Compound & Symmetry & Functional & Mean atomic volume [Å3/atom] & expt. \\
\hline
rock-salt YSe & Fm-3m & SCAN & 23.8 & volume = 23.76 Å³/atom (diffraction) \\